Computed values

1. Rh4NiMn5 (P3m1): r2SCAN+rVV10 calculated energy gap 0.0 eV
2. SnZrO3 (Amm2, no. 38): AM05 calculated energy gap 2.0 eV
3. USbBi (P4/nmm, no. 129): HISS calculated energy gap 0.0 eV
4. HoIn2O4Cl (P4/mmm, no. 123), constrained to the HoBi2O4Cl lattice: r2SCAN meta-GGA calculated energy gap 0.5 eV
5. Sc2CI2 (P-3m1, no. 164): r2SCAN+rVV10 calculated energy gap 0.2 eV
6. CaSc2Ni (P4/mmm): AM05 calculated energy gap 0.0 eV
7. Rb2MoOCl5 (I4mm, no. 107), +2% isotropic strain within the (110) plane: HSE06 hybrid DFT calculated energy gap 2.7 eV
8. Nb4SiC3 (P63/mmc), on the lattice of Nb4GaC3: TM calculated energy gap 0.0 eV
9. yttrium orthovanadate (YVO4) (I4_1/amd, no. 141): HSE06 hybrid DFT calculated energy gap 4.6 eV [observed: optical gap = 4.0 eV (approximate absorption edge)]
10. Pb2Zn3S5 (R3m), at 6 GPa: HSE06 hybrid DFT calculated energy gap 1.1 eV
11. Cs2NaGaBr6 (Fm-3m, no. 225): HSE06 hybrid DFT calculated energy gap 2.7 eV
12. Ag2SnSSe2 (Cmc2_1, no. 36): rSCAN calculated energy gap 0.2 eV
13. K2YBiS4 (P2/m): PBE0 calculated energy gap 3.5 eV
14. C18H12 (C2/c), at 1 GPa: r2SCAN meta-GGA calculated energy gap 2.5 eV [observed: C18H12 (C2/c) at ambient pressure: optical gap = 3.3 eV (20 K, transmission EELS)]
15. HfTiGe2O8 (Imm2, no. 44), +0.75% isotropic strain within the (001) plane: HSE12s calculated energy gap 3.8 eV
16. C6H10Cl4N4Sn (P-1, no. 2), at 1.5 GPa: SCAN+rVV10 calculated energy gap 1.7 eV
17. Fe6C3N2 (R-3m, no. 166), at 4 GPa: GGA-PBEsol calculated energy gap 0.0 eV
18. Ge4SeTe3 (Pmc2_1, no. 26), +3% isotropic strain within the (001) plane: evGW0@r2SCAN calculated energy gap 0.6 eV
19. Ge2Cd2SeTe3 (P3m1, no. 156), constrained to the Ge2Zn2SeTe3 lattice: MS-B86bl calculated energy gap 0.0 eV
20. GaAl2BSb4 (Imm2, no. 44): r2SCAN meta-GGA calculated energy gap 0.0 eV
21. NiRh7Pd2 (C2), +1.6% biaxial strain in the (001) plane, other dimensions held: GGA-PBEsol calculated energy gap 0.0 eV
22. Hf3B4 (Immm, no. 71), at 5 GPa: HSE06 hybrid DFT calculated energy gap 0.0 eV
23. Ir2Ni2Ge3Si (Pm, no. 6): DFT-LDA calculated energy gap 0.0 eV
24. tellurium dioxide (TeO2) (C2/c, no. 15): HSE06+D3 calculated energy gap 3.8 eV [observed: TeO2 (P41212): band gap = 3.58 eV (powder, 295 K, diffuse reflectance)]
25. InAlAsSb (P4/mmm, no. 123): HSE06 hybrid DFT calculated energy gap 0.0 eV
26. W2Co2NiRh (C2, no. 5), -0.8% isotropic strain within the (001) plane: HSE06 hybrid DFT calculated energy gap 0.0 eV
27. PbGeAs2 (I-42d, no. 122), at 4 GPa: TM (remark: doubtful: it relaxed to a cell whose proportions differ from the given one's by over 8%) calculated energy gap 0.0 eV
28. Sr6TeS4Se (C2/m, no. 12), at 1 GPa: SCAN+rVV10 calculated energy gap 2.4 eV
29. Hg2SeTe (Cm, no. 8): GGA-PBEsol calculated energy gap 0.0 eV
30. InAsS (C2/m, no. 12): TASK calculated energy gap 1.9 eV
31. Cu4AlInS6 (Cm), +2% uniaxial strain along [001], other dimensions held: rev-vdW-DF2 calculated energy gap 0.0 eV
32. BeAg2GeTe3S (P1, no. 1), constrained to the BeAg2SnTe3S lattice: DFT-LDA calculated energy gap 0.3 eV